Calculated properties

Al5NP2As2 in R3m
functional: MACE-MPA-0 (machine-learned potential)
G_Hill: 21.95 GPa
Hill Young's modulus E_H: 60.93 GPa
elastic modulus C11: 105.3 GPa
elastic modulus C12: 84.26 GPa
elastic modulus C13: 65.36 GPa
elastic modulus C33: 190.7 GPa

vanadium tungsten nitride (VWN2) in #25, [001] axis strained uniaxially by -0.8%
functional: LAK
mean density of states in a window of roughly ±0.2 eV centred on E_F: 0.482 states/eV per atom
average Fermi velocity: 3.905 10⁵ m/s
strain energy: 1.299 meV/atom
σ (uniaxial, tension positive): -4.912 GPa

VReIrPt in Pmm2, -1.5% biaxial strain in the (001) plane
functional: PET-MAD-S 1.6 (machine-learned potential)
atomic volume: 13.9 Å³ per atom

Li6Ni2Tl3 intermetallic in #166
functional: PBE
cell parameter a: 4.481 Å
unit-cell parameter c: 30.95 Å

MoTe4Br in P-1, at 2 GPa
functional: PBE
remark: doubtful
orientationally averaged effective hole mass (harmonic average): 0.684 m0

CeB6 (cerium hexaboride) in #221
functional: PBE
atomic volume: 10.0 Å³ per atom
measured: volume 10.11 Å³/atom (100 K, diffraction)

ZrSnSe4, sheet, +0.5% uniaxial strain in its plane, at right angles to a shortest lattice vector
functional: r²SCAN
work function φ: 6.06 eV

SnSiO4 in #216
functional: PBEsol
isotropic aggregate V_P: 7.322 km s⁻¹
polycrystalline transverse sound velocity: 2.951 km s⁻¹
θ_D^el: 352.9 K

Co3Ag3Sn2 in R3m
functional: PBE
total magnetic moment per atom: 0.50 μB/atom

GeSi2O6 in C222, on the lattice of SnSi2O6
functional: PBE0@PBE
calculated band-gap energy: 6.13 eV

AlVO4 (aluminum vanadate) in #119, -0.5% (100) biaxial strain
functional: PBE
calculated band-gap energy: 0.55 eV

V2ScN2I in #187
functional: PBEsol
atomic volume: 13.6 Å³ per atom

Sn5Se2Te3 in #166, [0001] axis strained uniaxially by -2.4%
functional: r²SCAN
average Poisson strain: 0.812 %

rock-salt germanium selenide in #225
functional: MS2
atomic volume: 21.6 Å³ per atom
measured: GeSe (Pnma): volume 22.91 Å³/atom (diffraction)

SnSi3O8 in #10
functional: PBE0@PBE
calculated min. direct gap: 5.730 eV

Mo2Se3Te in #156, [0001] axis strained uniaxially by +1.5%
functional: PBE+D3(BJ)
remark: doubtful
average electronic part of the relative permittivity: 15.19
n_avg (long-wavelength limit, mean over directions): 3.898

PbGeCl4 in #166
functional: PET-OMat-S (machine-learned potential)
G_Hill: 6.80 GPa
Hill Young's modulus E_H: 19.31 GPa
ν_VRH: 0.420
isotropic aggregate V_P: 3.356 km s⁻¹
polycrystalline transverse sound velocity: 1.249 km s⁻¹
θ_D^el: 141.1 K

V2Co3Cu3 intermetallic in #12
functional: PBEsol
E_f: -0.01 eV per atom

ScN in P63/mmc, started as P63/mmc
functional: PBE
mean density of states in a window of roughly ±0.2 eV centred on E_F: 0.080 states/eV per atom
G_Hill: 104.9 GPa
Hill Young's modulus E_H: 265.4 GPa
energy difference ΔE vs. the rock salt (B1) structure: 255.5 meV/atom
ν_VRH: 0.265
isotropic aggregate V_P: 8.809 km s⁻¹

Ag2PbGeSe4 in I-4
functional: PBEsol
orientationally averaged effective hole mass (harmonic average): 0.573 m0

Ge3SiO8 in P2, +1.5% uniaxial strain along [100]
functional: PBE
strain energy: 1.760 meV/atom
σ (uniaxial, tension positive): 4.465 GPa

Ni2In-type InCu2
functional: PBEsol
cell parameter a: 4.393 Å
unit-cell parameter c: 5.270 Å
ρ_calc: 9.122 g/cm3
mean NN distance: 2.569 Å
measured: a = 4.29 Å (NiAs type, room-temperature phase)

fct iron platinum, P = 5 GPa
functional: MEAM (force field)
atomic volume: 13.1 Å³ per atom
measured: FePt (P4/mmm) at ambient pressure: volume 13.80 Å³/atom (diffraction)

indium gallium aluminum nitride (InGa2Al3N6) in #8
functional: PBEsol
cell parameter a: 5.552 Å
b-axis lattice constant: 9.603 Å
unit-cell parameter c: 5.171 Å
ρ_calc: 5.050 g/cm3
mean NN distance: 1.920 Å
cell angle beta (conventional cell): 90.05 °

marcasite FeS2 in Pnnm, +3% biaxial strain in the (001) plane, other dimensions held
functional: LDA
remark: doubtful
orientationally averaged effective hole mass (harmonic average): 0.936 m0

tantalum chromium nitride (Ta5Cr5N12) in #150
functional: MACE-MPA-0 (machine-learned potential)
atomic volume: 10.1 Å³ per atom

Fe2Co3Ni3 intermetallic in #69
functional: PBEsol
mean density of states in a window of roughly ±0.2 eV centred on E_F: 0.836 states/eV per atom
DOS spin polarization near E_F: -59.22 %
G_Hill: 107.0 GPa
Hill Young's modulus E_H: 276.3 GPa
largest local spin magnetic moment μ_spin: 2.654 Bohr magnetons

zirconium titanium silicide (ZrTi3Si8) in #38
functional: LDA
mean density of states in a window of roughly ±0.4 eV centred on E_F: 0.300 states/eV per atom

NiRu2Co intermetallic in #187, at the lattice parameters of MoRu2Co
functional: LAK
mean density of states in a window of roughly ±0.2 eV centred on E_F: 0.842 states/eV per atom
average Fermi velocity: 3.726 10⁵ m/s
DOS spin polarization near E_F: -21.68 %
largest local spin magnetic moment μ_spin: 2.141 Bohr magnetons

InScMn2O6 in P-3m1, no spin
functional: PBEsol
atomic volume: 10.7 Å³ per atom

SSi3O8 in #5
functional: PBEsol
atomic volume: 13.7 Å³ per atom

Hf4ZrSe10 in P-3m1, +2.4% biaxial strain in the (0001) plane
functional: PBE+D3(BJ)
atomic volume: 25.2 Å³ per atom